Simulation summary

Task: estimate the r²SCAN+SOC result for tetragonal InPt2Zr (space group P42/mmc, No. 131).
Answer: heat of formation -0.77 eV per atom

Task: estimate the revTPSS result for NbRuGe (space group P-6m2).
Answer: electronic density of states near the Fermi level (within about 0.2 eV) 0.496 states/eV per atom and ⟨vF⟩ 5.719 10⁵ m/s

Task: estimate the HSE06 result for ScPt5As (space group P4/mmm).
Answer: C33 320.5 GPa, C44 79.24 GPa, polycrystalline Poisson's ratio ν (Hill average) 0.328, longitudinal wave speed cL in a polycrystal 4.471 km s⁻¹, S-wave velocity of the polycrystalline material 2.261 km s⁻¹ and Debye temperature ΘD from the average sound velocity 299.1 K

Task: estimate the PBEsol result for CSi5 (space group C222) (+4.5% biaxial strain in the (010) plane).
Answer: total energy per atom referenced to zero strain 37.71 meV per atom and direction-averaged in-plane stress σip (positive for tension) 7.725 GPa

Q: What does r²SCAN give for Ru3PtNiAl5 (space group P4mm)?
A: The compression modulus is 207 GPa.

Task: estimate the r²SCAN result for orthorhombic CoMnB2 (space group Pmc21, No. 26).
Answer: net spin moment 0.58 Bohr magnetons per atom
In experiments on Co0.5Mn0.5B (alloy, Pnma), the saturation moment per atom is 0.4245 μB (VSM).

Q: What does rVV10 give for triclinic C10H24Cu2N4O8 (space group P-1, No. 2) (at 4 GPa) (remark: not the ground state; doubtful)?
A: The lowest optical phonon frequency at Γ (imaginary shown as negative) is 78.91 1/cm.

Task: estimate the PBEsol result for Cu2TiS3 (space group Cc) (on the lattice of Cu2SnS3).
Answer: average nearest-neighbor distance ⟨dNN⟩ 2.306 Å and mean Ti-site bond distance (CN = 4) 2.328 Å